DFT results

Na3Cu3As2 (space group R-3m) / HSE / theoretical energy band gap 0.93 eV
BaB2S4 (space group P4/nbm) / r²SCAN+rVV10 / volume per atom 21.1 Å³/atom [lab value: BaB2S4 (Cc): volume 20.99 Å³/atom (diffraction)]
Na2MgP (space group P4/nmm) / GGA-PBEsol / resistivity of a square wire of width 8 nm at room temperature 38.4 micro-ohm cm
ThCo2B2C (space group I4/mmm) / anisotropic Eliashberg theory in PBEsol / anisotropic Eliashberg Tc 0.0 K
LiMgPdSn (space group F-43m) / GGA-PBEsol / net magnetization 0.00 μB/atom
MgTe2O5 (space group Pbcn) / r²SCAN / ρ 5.11 g/cc / decomposition energy ΔEd (compound minus competing phases) 10 meV per atom / energy of cohesion 4.16 eV atom⁻¹
rhombohedral calcium uranate, temperature: 300 / Boltzmann equation in PBEsol / PBEsol mean lattice thermal conductivity κL at room temperature 9.80 W/(m·K)
CaNiAl2 (space group Cmcm) / r²SCAN / r2SCAN electron-phonon resistivity at room temperature in the lowest-resistivity direction 11.43 micro-ohm cm / r2SCAN electrical resistivity anisotropy ratio (max/min) 2.48 / ρph(77 K) from Ziman's formula with r2SCAN 1.85 micro-ohm cm / r2SCAN relative temperature coefficient of the electron-phonon resistivity, d(ln ρ)/dT, at room temperature 0.382 % per K / Drude momentum relaxation time at room temperature calculated with r²SCAN 14.7 fs / ħω_p (r²SCAN) 4.67 eV
NaI3O8 (space group P-42_1m) / r²SCAN / theoretical energy band gap 3.51 eV
Nb6AlSn (space group Pm-3) / r²SCAN / ρ 8.10 g/cc / decomposition energy ΔEd (compound minus competing phases) 23 meV per atom / energy of cohesion 5.90 eV atom⁻¹ / D(EF) 1.30 per eV per atom
Th2O3Se (space group P4/nmm) / r²SCAN+rVV10 / net magnetization 0.00 μB/atom
half-Heusler TiIrAs / r²SCAN / net magnetization 0.00 μB/atom
scandium oxyiodide (space group P2_1/c) / HSE / theoretical lowest direct bandgap 3.22 eV
PaRh2P2 (space group P-3m1) / r²SCAN / volume per atom 17.1 Å³/atom
tin(II) monofluorophosphate (space group P-3) / HSE / theoretical lowest direct bandgap 4.66 eV
K2VF7 (space group Imm2) / r²SCAN+rVV10 / volume per atom 16.8 Å³/atom